Simulation summary

At the r²SCAN0 level, inverse perovskite LiSrF3 shows a volume of 11 Å³/atom.
According to r²SCAN, Sn2GeSbAs (P-3m1) has a volume of 31 Å³/atom.
According to r²SCAN, Tl4CuO2I2 (Ibam) has a volume of 30 Å³/atom.
According to r²SCAN+rVV10, U6Ni6Sb5As3 (R3) has a volume of 20 Å³/atom.
At the r²SCAN+U level, Cs2AgCoF6 (I4/mmm) shows a volume of 17 Å³/atom.
At the GGA-PBE level, Cs2BaEuI6 (P3) shows a volume of 61 Å³/atom.
At the r²SCAN level, LiCuMnSe2 (P3m1) shows a volume of 19 Å³/atom.
At the r²SCAN level, NaCaIrH6 (F-43m) shows a volume of 10 Å³/atom.
At the r²SCAN level, K4MnPtS4 (C2/c) shows a volume of 25 Å³/atom.
According to r²SCAN+rVV10, Cu5Ti2I13 (P1) has a volume of 32 Å³/atom.
According to r²SCAN, Ti2C (Fd-3m) has a volume of 13 Å³/atom.
At the PBE0 level, calcium fluorosilicate (Fm-3m) shows a volume of 15 Å³/atom.
According to GGA-PBE, Cs2Tl7I9 (Fmmm) has a volume of 77 Å³/atom.
At the r²SCAN level, Ca2SbF4 (R-3m) shows a volume of 17 Å³/atom.
At the r²SCAN+rVV10 level, orpiment (arsenic(III) sulfide) shows a volume of 24 Å³/atom. In experiments on As2S3 (P21/c), the volume is 23.14 Å³/atom (diffraction).
At the r²SCAN level, Eu2HClF2 (P-3m1) shows a volume of 17 Å³/atom.
According to r²SCAN, RbNa2Zn3As3 (P63/mmc) has a volume of 24 Å³/atom.
At the r²SCAN level, CaNi4In (F-43m) shows a volume of 14 Å³/atom.
At the r²SCAN level, CaOsB (P63/mmc) shows a volume of 17 Å³/atom.
At the r²SCAN level, RuBe (Pm-3m) shows a volume of 11 Å³/atom.
According to r²SCAN+rVV10, LaRhSe (P213) has a volume of 23 Å³/atom.
According to HSE, Cu5Fe2Cr3O10 (C2/m) has a volume of 11 Å³/atom.
According to r²SCAN, perovskite LiNiH3 has a volume of 7 Å³/atom.
According to r²SCAN, barium hexafluoroplumbate (R-3m) has a volume of 16 Å³/atom. In the lab, it shows a volume of 15.08 Å³/atom (diffraction).
According to r²SCAN, lithium hexafluorophosphate (P42/mcm) has a volume of 10 Å³/atom.
At the r²SCAN+U+rVV10 level, NaVF3 (R-3c) shows a volume of 12 Å³/atom.
At the GGA-PBE level, Er3O3ICl2 (C2/m) shows a volume of 24 Å³/atom.
At the r²SCAN level, CuPt3O6 (Cmmm) shows a volume of 11 Å³/atom.
According to r²SCAN, Hf3Co4Cu2Al3 (P3m1) has a volume of 14 Å³/atom.
At the GGA-PBE level, VFe2BeB4 (Pmmm) shows a volume of 8 Å³/atom.
According to HSE, Na2PtF4 (P4/mmm) has a volume of 15 Å³/atom.
At the r²SCAN+rVV10 level, KAsF4 (C2) shows a volume of 16 Å³/atom.